HISS run on Hf2InLi (space group P4/mmm, tetragonal) (remark: without LO-TO splitting) finished: highest phonon wavenumber at q = 0 (without LO–TO splitting) = 462 cm⁻¹
r²SCAN+rVV10 run on F4Nb (space group P2_1/c, monoclinic), keeping the VF4 lattice finished: DOS near E_F (about ±0.4 eV) = 0.484 states/eV per atom, largest normal-mode wavenumber at the simulation cell's Brillouin-zone center = 672.1 cm⁻¹
PET-OMAD-S (machine-learned potential) run on CaSbZr (space group P4/nmm, tetragonal) finished: Hill-averaged shear modulus G_H = 28.27 GPa, E_VRH = 72.87 GPa, single-crystal elastic constant C11 = 83.17 GPa, single-crystal elastic constant C12 = 57.29 GPa, single-crystal elastic constant C13 = 32.91 GPa, single-crystal elastic constant C33 = 105.3 GPa
r²SCAN+rVV10 run on Ba2I6Sn (space group C2/m, monoclinic), keeping the Sr2SnI6 lattice finished: calculated energy gap = 2.44 eV
DFT-HSE06 run on AuRuZn2 (space group P4/mmm, tetragonal) finished: calculated energy gap = 0.00 eV
PET-OMat-S (machine-learned potential) run on NNbV2 (space group C2/m, monoclinic) (remark: without LO-TO splitting) finished: highest phonon wavenumber at q = 0 (without LO–TO splitting) = 673 cm⁻¹
DFT-PBEsol run on AlMg2NO2 (space group Cmc2_1, orthorhombic) finished: bulk elastic modulus = 138 GPa
mBEEF run on Co5Fe (space group P-62m, hexagonal) finished: DOS near E_F (about ±0.2 eV) = 1.049 states/eV per atom, spin polarization near the Fermi level = -75.84 %, maximum local spin moment = 2.754 μB
MACE-MPA-0 (machine-learned potential) run on GaNY3 (space group Pm-3m, cubic), +0.8% uniaxial strain parallel to [001] finished: strain-induced change in total energy = 0.619 meV atom⁻¹, axial stress under uniaxial loading (tensile positive) = 1.149 GPa
DFT-PBEsol run on open-framework Si (Si24) finished: polycrystalline shear wave velocity = 4.638 km/s, Debye temperature from elastic wave velocities = 551.3 K; vs experiment: Si (cubic, Fd-3m): transverse speed of sound = 5.3 km/s; Si (phase not stated): Debye temperature = 625 K (100 to 300 K, calorimetric, chosen to fit specific heat at 100-300 K)
DFT-r2SCAN run on GaAl4P2N3 (space group C2) finished: D_calc = 3.378 g/cm^3, average nearest-neighbour interatomic distance = 2.005 angstrom, a-axis lattice constant = 10.60 angstrom, lattice constant b = 4.804 angstrom, lattice parameter c = 7.589 angstrom, conventional unit cell angle β = 134.2 degrees
rVV10 run on Nb2S3Se3Sn (space group P3m1, trigonal) finished: ΔH_f = -0.72 eV per atom
DFT-PBEsol run on SiGeN2O (space group P1) finished: ΔH_f = -1.13 eV per atom
TASK run on Ag2AuBrSe3Te (space group Cm, monoclinic) finished: electron effective mass = 0.16 mₑ
MS1 run on Al6LuTi (space group P-6m2, hexagonal) finished: mean atomic volume = 17.1 Å3/atom
DFT-PBEsol run on Ca4TeSeF4 (space group Cmmm), +1% biaxial strain in the (001) plane finished: softest optical mode frequency at q = 0 (negative if unstable) = 69.18 cm⁻¹
DFT-PBEsol run on Sr3SSe2 (space group P-3m1) finished: electron effective mass = 0.38 mₑ
vdW-DF3-opt2 run on AsGa4PSb2 (space group Pmm2, orthorhombic), -0.75% uniaxial strain parallel to [010] (remark: without LO-TO splitting) finished: highest phonon wavenumber at q = 0 (without LO–TO splitting) = 315 cm⁻¹
DFT-PBEsol run on IrMo2Pd5 (space group Amm2, orthorhombic), +1.12% [100]/[001] shear strain (remark: without LO-TO splitting) finished: highest phonon wavenumber at q = 0 (without LO–TO splitting) = 233 cm⁻¹
SevenNet-l3i5 (machine-learned potential) run on Au4Ti (space group I4/m, tetragonal) finished: ΔH_f = -0.29 eV per atom
DFT-r2SCAN run on Al4GaP5 (space group I-4, tetragonal), (110) biaxial strain, ε = +0.5% finished: calculated energy gap = 1.87 eV
DFT-PBEsol run on N5Nb3Ti2 (space group P-6m2, hexagonal) finished: D_calc = 7.220 g/cm^3, average nearest-neighbour interatomic distance = 2.174 angstrom, a-axis lattice constant = 2.913 angstrom, lattice parameter c = 13.91 angstrom, mean distance between the titanium site and the 6 closest atoms = 2.157 angstrom
DFT-PBEsol run on AgI4Rb3 (space group Cmmm, orthorhombic) finished: Debye temperature from elastic wave velocities = 103.7 K
GW (G0W0 from r²SCAN) run on Bi4O7 (space group P-1, triclinic), (001) biaxial strain, ε = +2% finished: calculated direct band gap = 2.596 eV; vs experiment: unstrained Bi4O7 (P-1): band gap = 1.82 eV (powder, UV-vis diffuse reflectance)